Simulation summary

[GGA-PBEsol] ZnCdO2 [P4/mmm], +1.2% biaxial strain in the (100) plane (remark: without LO-TO splitting): ω_max(Γ) = 446 cm^-1
[LDA] WMoSi4 [C2/m], +1.5% biaxial strain in the (001) plane: calculated VBM–CBM gap = 0.00 eV
[GGA-PBE] tetragonal TaHf₂SiO₈ [P-4m2], under 1.5 GPa: volume = 10.8 Å3/atom
[PBE+U] cubic Pt₄Mn₃SrO₁₂ [Im-3]: net magnetization = 0.25 μB per atom
[GGA-PBE] NbSeSI₂, atomically thin sheet: electron affinity χ = 3.76 eV
[HSE03] trigonal Sc₂O₃ [P-3m1]: calculated E_g^dir = 5.268 eV; vs lab value: Sc2O3 (Ia-3): band gap 6.3 eV
[PET-OMat-S (machine-learned potential)] tetragonal ordered Cd₀.₂Hg₀.₈S [I-4m2]: bulk modulus B_0 = 49 GPa
[GGA-PBEsol] monoclinic Sn₂Cu₃Ag₃ [Pm], +1% [001] uniaxial strain: volume = 16.1 Å3/atom